First-principles data

DFT (LDA) predicts that PbF₄ (I4/mmm) (+0.5% biaxial strain in the (001) plane) has an average volume per atom of 13.3 Å^3/atom. Measurements on unstrained PbF4 (I4/mmm) find a volume of 14.48 Å³/atom (diffraction). hybrid DFT (HSE06) gives Ca₂VO₃ (Immm) (+0.8% uniaxial strain along [010]) an average volume per atom of 12.4 Å^3/atom.